Calculated properties

With r2SCAN meta-GGA, we obtain for W3HfSe6Te2 (P3m1, trigonal) a DOS near E_F (about ±0.4 eV) of 0.104 states/eV per atom.

Calculations on NiCd (P-6m2, hexagonal) with DFT-LDA yield an E_form of 0.18 eV atom⁻¹.

With GGA-PBEsol, we obtain for w-boron nitride (+2% biaxial strain parallel to (11-20)) an ε_s of 7.0. Experimentally, unstrained BN (phase not stated) has a static permittivity of 7.1.

Calculations on ErAgSn (F-43m, cubic) with GGA-PBEsol yield a DOS near E_F (about ±0.2 eV) of 2.807 states/eV per atom, a ⟨v_F⟩ of 0.748 10⁵ m/s, an electron spin polarization in an energy window around E_F of -89.84 % and a maximum local spin moment of 2.531 μ_B.

With PBE0, we obtain for CsBiSeTe (Pmm2, orthorhombic) a theoretical band gap of 1.03 eV.

Calculations on PbSrHfSnO6 (P4/mmm, tetragonal) with vdW-DF-C09 yield an orientationally averaged effective hole mass (harmonic average) of 1.473 m_0.

Calculations on Ge2HfTiO6 (Fm-3m) with MACE-MPA-0 (machine-learned potential) yield an E_form of -2.20 eV atom⁻¹.

Calculations on alpha-aluminium phosphate (-1.5% uniaxial strain parallel to [11-20]) with GGA-PBEsol yield a strain energy per atom of 0.685 meV per atom and a uniaxial normal stress (compression negative) of -0.765 GPa.

With PET-MAD-S 1.6 (machine-learned potential), we obtain for CZTSe (I-42m, tetragonal) (+1.5% biaxial strain parallel to (100)) an atomic volume of 23.4 Å^3/atom. Experiment gives unstrained Cu2ZnSnSe4 (I-42m) a volume of 22.93 Å³/atom (diffraction).

Calculations on a two-dimensional crystal of HfSSe with rSCAN yield a lowest zone-centre optic mode frequency (negative when imaginary) of 112.9 cm^-1.

Calculations on Ba2ScNbO6 (Pmm2) with GGA-PBE (remark: doubtful: it includes the strain energy of another functional's geometry) yield an E_form of -3.05 eV atom⁻¹.

With rev-vdW-DF2, we obtain for a two-dimensional crystal of Mg2Br3Cl an IP of 6.84 eV.